Computed values

CrMo2B12 (Immm, No. 71) / PBEsol / density of states within about 0.4 eV of the Fermi level: 0.116 states/eV per atom / energy of mixing from CrB4 and MoB4 in the Immm structure: 19.30 meV/atom
2H ε-gallium selenide / optB86b-vdW / calculated band gap: 0.70 eV; vs measured: band gap 2.0 eV (300 K)
HfMoC (P3m1, No. 156), neutral Mo vacancy (V_Mo), 27-atom host supercell, chemical potentials taken from the elemental phases / PET-OMat-S (machine-learned potential) / formation energy: 3.72 eV
PdNiGeSi(100) surface (Pmn2_1, No. 31), 6.9 Å thick / LDA / density of states within about 0.2 eV of the Fermi level: 0.403 states/eV per atom
Y5Ir3 (P4/ncc, No. 130), Y-site Sc (Sc_Y) (10-fold site), on 1 of 20 sublattice sites / PBE / substitution energy: -0.28 eV
Hf2ZrSSe5 (Cm) / r²SCAN+D3(BJ) / formation energy: -1.62 eV per atom
LaCu2(11-20) surface (P6/mmm, No. 191), 10.7 Å thick / PBE / density of states within about 0.2 eV of the Fermi level: 0.838 states/eV per atom
alpha-germanium telluride / LDA / elastic constant C44: 43.14 GPa / Poisson's ratio (Hill average): 0.189 / longitudinal speed of sound in a polycrystal: 3.760 km/s / transverse speed of sound in a polycrystal: 2.329 km/s / elastic Debye temperature: 257.9 K; vs measured: Poisson's ratio 0.25 (rhombohedral, ceramic, 300 K, derived from ultrasonic sound velocities), longitudinal speed of sound 3.384 km/s (rhombohedral, ceramic, 300 K, ultrasonic flaw detector), transverse speed of sound 1.959 km/s (rhombohedral, ceramic, 300 K, ultrasonic flaw detector), Debye temperature 205 K (trigonal, distorted NaCl, calorimetric, three-dimensional Debye fit, 50 K to room temperature)